{"formula": "MgCdZn2O4", "sg": "R3m, rhombohedral", "xc": "PBEsol", "hole mass (harmonic mean over directions) [m_e]": 0.528}
{"formula": "Ba2ScSbO6", "sg": "P4/mmm", "case": "P4/mmm order with 33% unlike pairs", "xc": "PBE", "density [g/cm³]": 6.202, "mean distance to the nearest neighbour [Å]": 2.190, "lab value": "Ba2ScSbO6 (tetragonal): density = 6.54 g/cm³"}
{"formula": "Ba2NbZrO6", "sg": "P4/mmm, tetragonal", "xc": "PBE", "lattice constant a [Å]": 4.181, "lattice constant c [Å]": 8.379, "density [g/cm³]": 6.290, "mean distance to the nearest neighbour [Å]": 2.247, "shortest distance from O to its first shell of neighbours [Å]": 2.044, "longest distance from O to its first shell of neighbours [Å]": 2.146}
{"formula": "ordered W0.25Mo0.75N", "sg": "P-6m2, hexagonal", "xc": "PET-OMAD-S (machine-learned potential)", "formation energy [eV/atom]": -0.59}
{"formula": "Ni2GeSi", "sg": "Pmc21", "xc": "PBEsol", "longest distance from Ni to its first shell of neighbours [Å]": 2.723}
{"formula": "TaAlN2", "sg": "P-6, hexagonal", "xc": "LAK", "remark": "doubtful: it includes the strain energy of another functional's geometry", "formation energy [eV/atom]": -0.80}
{"formula": "K3FeF6", "sg": "Fm-3m, cubic", "xc": "r²SCAN", "calculated band gap [eV]": 2.70}
{"formula": "MnCoGeO4", "sg": "C2/m", "xc": "PBE+U", "volume [Å³/atom]": 11.3}
{"formula": "LiLuO2", "sg": "R-3m, rhombohedral", "xc": "PBE", "hole mass (harmonic mean over directions) [m_e]": 2.189}
{"formula": "low cristobalite (silica)", "xc": "r²SCAN", "static dielectric constant": 3.9, "lab value": "static permittivity = 3.81 (cristobalite, ceramic, microwave frequency)"}
{"formula": "beta-Zr", "sg": "Im-3m", "xc": "revTPSS", "density of states within about 0.2 eV of the Fermi level [states/eV per atom]": 1.749, "mean Fermi velocity [10⁵ m/s]": 4.144, "energy relative to the P6/mmm structure [meV/atom]": 88.83}
{"formula": "Au5Bi", "sg": "R32, rhombohedral", "xc": "PW91", "remark": "without LO-TO splitting", "highest zone-center phonon frequency [cm-1]": 139}
{"formula": "Zr2Si3C3Sn2", "sg": "P3m1, trigonal", "case": "under 4 GPa", "xc": "PBE", "density of states within about 0.2 eV of the Fermi level [states/eV per atom]": 0.510}
{"formula": "Li2Al2SiGe3O12", "sg": "P1", "case": "+1.6% uniaxial strain along [100]", "xc": "PBE", "volume [Å³/atom]": 10.9}
{"formula": "Sr2ScCrO5", "sg": "Ima2, orthorhombic", "xc": "PBE+U", "net magnetic moment [μB/atom]": 0.33}
{"formula": "NiAs-type MoN", "sg": "P63/mmc", "xc": "PBE", "density of states within about 0.2 eV of the Fermi level [states/eV per atom]": 0.478, "mean Fermi velocity [10⁵ m/s]": 6.828}
{"formula": "P5I2", "sg": "R-3m", "xc": "PBE+D3(BJ)", "lattice constant a [Å]": 3.491, "lattice constant c [Å]": 41.75, "density [g/cm³]": 4.621, "mean distance to the nearest neighbour [Å]": 2.539}
{"formula": "SrMg2CO", "sg": "P3m1, trigonal", "case": "biaxially strained by -2.4% in the (10-10) plane", "xc": "PBEsol", "volume [Å³/atom]": 15.0}
{"formula": "SnTi2O6", "sg": "C222, orthorhombic", "xc": "SevenNet-l3i5 (machine-learned potential)", "volume [Å³/atom]": 21.6}
{"formula": "In2HfZrSi2", "sg": "P-3m1, trigonal", "case": "under 6 GPa", "xc": "PBE", "volume [Å³/atom]": 18.5}
{"formula": "Hf2ZrO6", "sg": "P-3m1, trigonal", "xc": "PBEsol", "formation energy [eV/atom]": -3.49}
{"formula": "Ta2Nb2CN3", "sg": "P-6m2, hexagonal", "case": "biaxially strained by +0.8% in the (0001) plane", "xc": "SevenNet-l3i5 (machine-learned potential)", "energy relative to the unstrained cell [meV/atom]": 1.415, "mean in-plane stress, positive in tension [GPa]": 2.404}
{"formula": "fcc rhodium", "xc": "PBE", "density of states within about 0.2 eV of the Fermi level [states/eV per atom]": 1.359, "mean Fermi velocity [10⁵ m/s]": 5.928, "shear modulus (Hill average) [GPa]": 158.3, "Young's modulus (Hill average) [GPa]": 395.6, "elastic constant C11 [GPa]": 423.8, "elastic constant C12 [GPa]": 182.5, "lab value": "shear modulus = 149 GPa, Young's modulus = 379 GPa (fcc, 293 K), C11 = 413 GPa (fcc, 300 K), C12 = 193.5 GPa (single crystal, 300 K)"}
{"formula": "ScHfCu2", "sg": "Pm, monoclinic", "xc": "PBEsol", "formation energy [eV/atom]": -0.19}